compound & symmetry & system & experiment & method & remark & compression modulus [GPa] \\
\hline
W$_2$ReO$_9$ & Cmmm & - & - & PET-OMat-S (machine-learned potential) & - & 222 \\
Ta$_2$CS & R$\bar{3}$m & - & - & PET-OMAD-S (machine-learned potential) & - & 203 \\
TaNbN$_2$ & P$\bar{6}$m2 & - & - & PBEsol & - & 351 \\
SiGe & P6$_3$/mmc & - & - & PBE & - & 72 \\
A15 Nb3Al & Pm-3n & - & bulk modulus = 177 GPa (powder) & PET-OMAD-S (machine-learned potential) & - & 139 \\
hcp Ru & P63/mmc & - & bulk modulus = 320.8 GPa (300 K) & EAM (force field) & - & 459 \\
Pb3SiGe4 & P-43m & on the lattice of Sn3SiGe4 & - & PBE & - & 60 \\
Sc$_2$SnSiO$_7$ & Cm & - & - & MACE-MPA-0+D3(BJ) (machine-learned potential) & - & 118 \\
AlB2-type YB$_2$ & P6/mmm & - & - & PBEsol & - & 173 \\
WMoN$_2$ & P3m1 & - & - & PET-OMAD-S (machine-learned potential) & - & 274 \\
YNbO4 & Cmmm & - & - & PBEsol & - & 183 \\
NbC & P$\bar{6}$m2 & on the lattice of NbN & unstrained NbC (Fm-3m): bulk modulus = 296 GPa & MACE-MPA-0 (machine-learned potential) & - & 475 \\
CrFeGe & P$\bar{6}$2m & - & - & PET-OMat-S (machine-learned potential) & doubtful: it relaxed to a cell whose proportions differ from the given one's by over 8% & 115 \\
AuGaO2 & P63/mmc & on the lattice of AgGaO2 & - & PBE & - & 152 \\
cubic perovskite PbZrO$_3$ & - & - & PbZrO3 (orthorhombic perovskite, Pbam): bulk modulus = 154 GPa & PBEsol & - & 170 \\
LiBPbO$_4$ & I$\bar{4}$ & - & - & SevenNet-l3i5+D3(BJ) (machine-learned potential) & - & 71 \\
CuBr & Fm-3m & - & CuBr (zincblende, F-43m): bulk modulus = 39 GPa & PBEsol & - & 66 \\
beta-Co & - & - & bulk modulus = 182 GPa (300 K) & PBEsol & - & 229 \\
FeCoB$_2$ & Cc & - & - & MACE-MPA-0 (machine-learned potential) & - & 260 \\
PbSiGe$_2$ & Cm & - & - & PET-OMat-S (machine-learned potential) & - & 49 \\
Ti2Nb2VN5 & R3m & - & - & MACE-MPA-0 (machine-learned potential) & - & 271 \\
α-W & - & - & bulk modulus = 323.2 GPa (300 K) & SevenNet-0 (machine-learned potential) & - & 300 \\
GaAl$_3$Sb$_4$ & Amm2 & - & - & PET-OMat-S (machine-learned potential) & - & 49 \\
Mo4Se5Te3 & Pm & - & - & r2SCAN+D3(BJ)-ATM & - & 42 \\